When MnGa4 (Im-3m) is measured, the ordered moment is 0.8 μB (for Mn, at 1.5 K, by neutron powder diffraction, on a polycrystal). According to LDA, MnGa4 (space group R-3m) has a density of states within about 0.4 eV of the Fermi level of 0.461 states/eV per atom and a largest spin moment on one atom of 0.849 μB.
At the SCAN+rVV10 level, a neutral Mg vacancy in Mg2RuGa3 (space group R-3m) (24-atom cell) shows a density of states within about 0.4 eV of the Fermi level of 0.381 states/eV per atom.
According to r2SCAN, FeCo4Ni7 (space group P-1) has a density of states within about 0.4 eV of the Fermi level of 0.833 states/eV per atom, a spin polarisation near the Fermi level of -67.53 % and a largest spin moment on one atom of 3.079 μB.
At the HSE06 level, Al_{Co}^{×} (site 3 of 3) in Al6Co5Fe (space group Cmmm) (calculated in a cell of 36 atoms) shows a density of states within about 0.4 eV of the Fermi level of 0.167 states/eV per atom.
According to PBEsol, RuCu4Au4 (space group I4/mmm) has a density of states within about 0.4 eV of the Fermi level of 0.770 states/eV per atom, a spin polarisation near the Fermi level of -12.95 % and a largest spin moment on one atom of 0.490 μB.
At the r²SCAN-L level, 2H-NbS2 shows a density of states within about 0.4 eV of the Fermi level of 0.716 states/eV per atom.
According to r²SCAN+SOC, In3S4 (space group P-1) has a density of states within about 0.4 eV of the Fermi level of 0.184 states/eV per atom.
At the r²SCAN+SOC level, PtTi2Si2 (space group P4/mbm) shows a density of states within about 0.4 eV of the Fermi level of 0.562 states/eV per atom.